intermetallic FeCo9 (P-6m2), +3% strain applied along the [1-100] axis
functional: DFT-PBEsol
magnetic moment: 1.7 Bohr magnetons per atom

iron chloride (FeCl2) (C2/m), +0.5% strain applied along the [010] axis
functional: WC
remark: not the ground state
magnetic moment: 0.0 Bohr magnetons per atom
measured: unstrained FeCl2 (R-3m): saturation moment per atom 1.467 μB (single crystal, in a saturating field, 4.2 K, saturation magnetisation above the metamagnetic transition)

BaFe2F8 (I422)
functional: PBE+U
magnetic moment: 0.0 Bohr magnetons per atom

intermetallic Mn4Ga3Al (Pmmm)
functional: RPBE
magnetic moment: 1.3 Bohr magnetons per atom